C₂HgN₂ (space group I4̄2d, No. 122), at 4 GPa
functional: HSE06+D3
cell volume per atom: 17 A^3/atom
experiment: C2HgN2 (I-42d) at ambient pressure: volume = 20.64 Å³/atom (diffraction)

Cd₂HgMgTe₄ (space group P3m1, No. 156), P3m1-ordered, unlike-pair fraction 20%
functional: BEEF-vdW
cell volume per atom: 37 A^3/atom

C₂Mg (space group P4₂/mnm, No. 136)
functional: evGW@r2SCAN
calculated smallest direct gap: 5.595 eV

CuScSe₂ (space group P3m1, No. 156)
functional: PBEsol
me*: 0.64 m_e

MgPb₂Se₄Zn (space group Pm, No. 6)
functional: PET-MAD-S 1.6 (machine-learned potential)
cell volume per atom: 31 A^3/atom

GaPd₂ (space group C2/m, No. 12)
functional: PET-OMat-S (machine-learned potential)
compression modulus: 139 GPa

PAt3 (space group R-3), +0.75% biaxial strain in the (0001) plane
functional: rev-vdW-DF2
cell volume per atom: 38 A^3/atom

Ir₂RhSe₈ (space group P1̄, No. 2)
functional: PBEsol
cell volume per atom: 19 A^3/atom

BrCl₅CrCs₂K (space group I4mm, No. 107)
functional: r2SCAN
E_form: -2.0 eV atom⁻¹

MoPt3 (space group Pmmn)
functional: r2SCAN
compression modulus: 290 GPa

Ta₅Ti₂ (space group I4/mmm, No. 139)
functional: EAM (force field)
C44: 81.42 GPa
Poisson's ratio (Voigt–Reuss–Hill average): 0.336
polycrystalline longitudinal sound velocity: 4.224 km s⁻¹
transverse acoustic velocity vT in polycrystalline form: 2.099 km s⁻¹
elastic-constant Debye temperature TD: 267.7 K

Co₆MoTa (space group I4mm, No. 107)
functional: r2SCAN
density ρ: 11.39 g/cc
average nearest-neighbour interatomic distance: 2.490 Å
a: 3.581 Å
unit-cell edge length c: 14.34 Å
average of the 12 shortest interatomic distances from the Mo site: 2.510 Å

Cd₂PbSe₄Zn (space group P1, No. 1), P1-ordered, unlike-pair fraction 54%
functional: r2SCAN
E_rel (reference: Cm ordering, 46% unlike pairs): -12.07 meV per atom

LuIn3C3 (space group P63/mmc)
functional: HISS
calculated electronic band gap: 1.5 eV

BaAg2MnSe4 (space group I222)
functional: MS1
remark: doubtful: it includes the strain energy of another functional's geometry
E_form: -0.7 eV atom⁻¹

PbGa2 (space group I4/mmm)
functional: HSE06
remark: without LO-TO splitting
highest-frequency Γ mode without LO–TO splitting: 109 cm⁻¹